First-principles data

compound & space group & case & theory & remark & result & observed \\
\hline
fluorite-type tin dioxide & Fm-3m & - & LDA & - & volume 10.7 Å³/atom & SnO2 (P42/mnm): volume 11.91 Å³/atom (diffraction) \\
cubic rubidium germanium iodide & - & at 2 gigapascals & CHGNet 0.3.0 (machine-learned potential) & - & volume 39.1 Å³/atom & RbGeI3 (Pm-3m) at ambient pressure: volume 43.07 Å³/atom (diffraction) \\
PdPtTe2S2 & Pm & (001) biaxial strain, ε∥ = +1.6%, ε⊥ = 0 & r2SCAN+D3(BJ) & - & density of states within about 0.2 eV of the Fermi level 0.314 states/eV per atom; energy relative to the unstrained cell 12.27 meV/atom; mean in-plane stress, positive in tension 2.415 GPa & - \\
nickel magnesium aluminum carbide Ni6MgAlC2 & P4/mmm & at 15 gigapascals & AM05 & - & calculated band gap 0.00 eV & - \\
barium lead titanium oxide Ba2PbTiO6 & Fm-3m & - & PBEsol & - & static permittivity 44.6 & - \\
Au-Ag-Sn compound Au3Ag3Sn2 & Amm2 & under biaxial strain of -2.4% in the (001) plane & LDA & - & mean in-plane stress, positive in tension -2.382 GPa & - \\
ordered InAs0.75Sb0.25 & Pmm2 & - & r2SCANh & doubtful: it includes the strain energy of another functional's geometry & energy relative to the I-42m order 3.286 meV/atom & - \\
molybdenum ditelluride (MoTe2) & - & 2D slab, biaxial in-plane strain ε = +3.6% & PBE & without LO-TO splitting & top optical phonon 278 cm-1 & - \\
CdMgS2 & R3m & +0.5% biaxial strain in the (0001) plane & PBE & - & calculated smallest direct gap 1.824 eV & - \\
TiSSe & P3m1 & on the lattice of ZrSSe & PBE+D3(BJ) & - & shear modulus (Hill average) 16.37 GPa; Young's modulus (Hill average) 35.35 GPa; elastic constant C11 73.79 GPa; elastic constant C12 9.93 GPa; elastic constant C13 -1.65 GPa & - \\
Ge3S2Se4 & - & 2D slab & r2SCAN & doubtful & ionization energy 6.07 eV & - \\
T′-Pr2CuO4 & I4/mmm & +0.5% biaxial strain in the (001) plane & PBE & - & volume 13.5 Å³/atom & unstrained Pr2CuO4 (I4/mmm): volume 13.69 Å³/atom (diffraction) \\
lead cadmium sulfide PbCdS2 & P3m1 & at 1.5 gigapascals & PBE & - & volume 29.6 Å³/atom & - \\
lutetium indium bismuth arsenide LuIn2Bi2As & P-6m2 & at 1.5 gigapascals & SCAN & - & density of states within about 0.2 eV of the Fermi level 0.075 states/eV per atom & - \\
hafnium zirconium titanium oxide HfZr2TiO8 & Pm & (010) biaxial strain, ε∥ = -1.5%, ε⊥ = 0 & PBE & - & mean distance to the nearest neighbour 2.023 Å; shortest distance from Zr to its first shell of neighbours 2.059 Å; longest distance from Zr to its first shell of neighbours 2.312 Å & - \\
ordered Mg0.25Zn0.75O & Amm2 & - & PBE & - & calculated band gap 1.13 eV & Mg0.25Zn0.75O (alloy, P63mc): band gap 3.83 eV (film, optical absorption) \\
zinc metagermanate (ZnGeO3) & Cm & - & PBE & - & density 5.404 g/cm³; mean distance to the nearest neighbour 1.851 Å; lattice constant a 12.69 Å; lattice constant b 3.011 Å; lattice constant c 6.180 Å; β of the conventional cell 104.6 ° & - \\
ZrLi4S3O & Cmc21 & - & SevenNet-l3i5 (machine-learned potential) & - & lowest optical phonon at the zone centre (negative if imaginary) 71.37 cm⁻¹ & - \\
HgCaOS & P63mc & - & PBEsol & - & lowest optical phonon at the zone centre (negative if imaginary) 20.06 cm⁻¹ & - \\
LiNiO2 & C2/m & - & SCAN & - & net moment 0.25 μB/atom & - \\
ordered Mg0.2Zn0.8O & C2/m & under biaxial strain of -0.5% in the (001) plane & PBEsol & - & volume 9.6 Å³/atom & - \\
Ge2BiSb3Te8 & R3m & - & rev-vdW-DF2 & - & volume 31.5 Å³/atom & - \\
SnCdO2 & P4mm & on the lattice of SnZnO2 & LDA+U & - & mean electron mass 0.33 m_e & - \\
SiIn & I-4m2 & at 2 gigapascals & PBEsol & - & lattice constant a 5.275 Å; lattice constant c 2.886 Å; density 5.911 g/cm³; mean distance to the nearest neighbour 2.734 Å; shortest distance from Si to its first shell of neighbours 2.734 Å; longest distance from Si to its first shell of neighbours 2.886 Å & - \\
ordered Cd0.5Zn0.5S & P3m1 & under uniaxial strain of -3.6% in the [1-100] direction & PET-OMat-S (machine-learned potential) & - & energy relative to the unstrained cell 5.656 meV/atom; uniaxial stress, positive in tension -2.110 GPa & - \\
ordered Cs0.5Na0.5F & R-3m & - & HSE06@PBE & - & calculated band gap 7.52 eV & - \\
CdZnSeTe & P3m1 & (11-20) biaxial strain, ε∥ = +2%, ε⊥ = 0 & PBEsol & - & mean distance to the nearest neighbour 2.605 Å; shortest distance from Cd to its first shell of neighbours 2.656 Å; longest distance from Cd to its first shell of neighbours 2.852 Å & - \\
vanadium tin telluride VSnTe4 & P2/m & at the lattice parameters of VPtTe4 & rVV10 & - & mean distance to the nearest neighbour 2.745 Å; mean distance from the Sn site to its 6 nearest neighbours 2.953 Å & - \\
GeZrO4 & Cmmm & - & LDA & without LO-TO splitting & top optical phonon 807 cm-1 & GeZrO4 (I41/a): highest zone-centre phonon 802 cm⁻¹ (powder, Raman spectroscopy) \\
tantalum vanadium nitride TaVN2 & P3m1 & - & PET-OMAD-S (machine-learned potential) & - & volume 11.6 Å³/atom & - \\
GeCO4 & P4/nbm & - & SevenNet-l3i5 (machine-learned potential) & - & volume 8.3 Å³/atom & - \\
Zn2PCl & P3m1 & (0001) biaxial strain, ε∥ = -3.6%, ε⊥ = 0 & r2SCAN & - & calculated band gap 0.00 eV & - \\